Calculated properties

At the MEAM (force field) level, TiAl [P4/nmm] (4 + 4 superlattice) shows a V/N of 17.0 Å^3/atom.

At the PET-OMat-S (machine-learned potential) level, rock salt strontium sulfide (under an applied pressure of 6 GPa) shows a V/N of 25.2 Å^3/atom. Measurements on SrS (Fm-3m) at ambient pressure find a volume of 27.26 Å³/atom (diffraction).

At the rev-vdW-DF2 level, antiperovskite Sr3NSb [Pm-3m] (at 1 GPa) shows a V/N of 27.6 Å^3/atom.

According to DFT (LDA), LiRuGa2 [Fm-3m] has a V/N of 13.1 Å^3/atom. In experiments on it, the volume is 14.03 Å³/atom (diffraction).

At the DFT (r2SCAN) level, SnZnSe2 [P-4m2] shows a V/N of 29.3 Å^3/atom.

According to SevenNet-l3i5 (machine-learned potential), Au [Fm-3m] has a V/N of 18.1 Å^3/atom. In experiments on Au (Fm-3m), the volume is 16.88 Å³/atom (293 K, diffraction).

At the Stillinger-Weber (force field) level, ordered ZnS0.5Te0.5 [P-4m2] shows a V/N of 24.2 Å^3/atom.

According to PET-OMat-S (machine-learned potential), magnesium silicide (Mg2Si) [Fm-3m] (+1.5% [001] uniaxial strain) has a V/N of 21.7 Å^3/atom. Experiment gives unstrained Mg2Si (Fm-3m) a volume of 21.34 Å³/atom (diffraction).

At the PET-MAD-S 1.6 (machine-learned potential) level, thallium gallium diselenide (TlGaSe2) [I4/mcm] shows a V/N of 26.6 Å^3/atom. As measured, it has a volume of 26.01 Å³/atom (diffraction).

According to rev-vdW-DF2, ordered Si0.5Ge0.25Sn0.25 [Pmm2] ((001)-plane biaxial strain: +1.5%) has a V/N of 25.3 Å^3/atom.

At the DFT-PBEsol level, NbTiN2 [P4/nmm] shows a V/N of 9.9 Å^3/atom.

According to DFT-PBEsol, delafossite silver indium oxide [R-3m] ((0001)-plane biaxial strain: +1%) has a V/N of 14.8 Å^3/atom. In the lab, unstrained AgInO2 (R-3m) shows a volume of 14.63 Å³/atom (diffraction).

At the DFT (LDA) level, NaP3 [R-3m] shows a V/N of 28.1 Å^3/atom.

At the DFT (LDA) level, orthorhombic barium chloride [Pnma] shows a V/N of 27.0 Å^3/atom. In the lab, it shows a volume of 29.24 Å³/atom (diffraction).

At the DFT (r2SCAN) level, GaB2N2P [I-4m2] ((001)-plane biaxial strain: +2.4%) shows a V/N of 10.0 Å^3/atom.

According to DFT-PBE, hexagonal lithium antimonide has a V/N of 20.1 Å^3/atom. Experiment gives it a volume of 19.88 Å³/atom (diffraction).

At the DFT-PBEsol level, Sc4Ni3PdSb4 [P-43m] shows a V/N of 19.0 Å^3/atom.

At the DFT (r2SCAN) level, AlB2-type tantalum diboride ((11-20)-plane biaxial strain: -2%) shows a V/N of 8.9 Å^3/atom. In experiments on unstrained TaB2 (P6/mmm), the volume is 8.81 Å³/atom (diffraction).

At the PET-OMAD-S (machine-learned potential) level, cubic perovskite cesium calcium bromide [Pm-3m] shows a V/N of 35.8 Å^3/atom.

According to r2SCAN+rVV10, Ru2Ir [P-3m1] has a V/N of 13.7 Å^3/atom.

According to DFT-PBE, rock-salt ZrC [Fm-3m] (+3% uniaxial strain along [110]) has a V/N of 13.4 Å^3/atom. In experiments on unstrained ZrC (Fm-3m), the volume is 12.98 Å³/atom (298 K, diffraction).

According to DFT (r2SCAN), OsC2 [Pmmn] has a V/N of 11.2 Å^3/atom.

According to vdW-DF-cx, AuAgCd2 [Fm-3m] has a V/N of 18.4 Å^3/atom. As measured, it has a volume of 18.35 Å³/atom (diffraction).

At the rSCAN level, B3 aluminum antimonide (under an applied pressure of 1 GPa) shows a V/N of 28.8 Å^3/atom. Measurements on AlSb (F-43m) at ambient pressure find a volume of 28.86 Å³/atom (diffraction).

At the DFT-PBEsol level, wurtzite cadmium telluride [P6_3mc] (under an applied pressure of 6 GPa) shows a V/N of 30.6 Å^3/atom. In experiments on CdTe (F-43m) at ambient pressure, the volume is 34.01 Å³/atom (diffraction).

At the DFT-PBE level, TiAgAl2 [I-4m2] shows a V/N of 16.5 Å^3/atom.

At the PET-MAD-S 1.6 (machine-learned potential) level, ordered ZnTe0.25S0.75 [P-43m] shows a V/N of 21.7 Å^3/atom.

According to PET-OMat-S (machine-learned potential), VWSi4 [Cmmm] has a V/N of 13.3 Å^3/atom.

At the MACE-MPA-0 (machine-learned potential) level, sodium nitrite (NaNO2) [Imm2] ((010)-plane biaxial strain: +1%) shows a V/N of 14.2 Å^3/atom. When unstrained NaNO2 (Imm2) is measured, the volume is 13.00 Å³/atom (30 K, diffraction).

According to PET-OMAD-S (machine-learned potential), IrRh [P4/mmm] has a V/N of 13.8 Å^3/atom.

According to rigid-ion Morse (force field), ZnO [F-43m] (at 10 GPa) has a V/N of 11.0 Å^3/atom. When ZnO (P63mc) at ambient pressure is measured, the volume is 11.90 Å³/atom (293 K, diffraction).

According to DFT-PBE, Be2C [Fm-3m] has a V/N of 6.8 Å^3/atom. Experimentally, it has a volume of 6.77 Å³/atom (diffraction).